9R Cu by DFT (PBEsol) => mean atomic volume 11.4 Å³ per atom; vs measured: Cu (Fm-3m): volume = 11.81 Å³/atom (diffraction)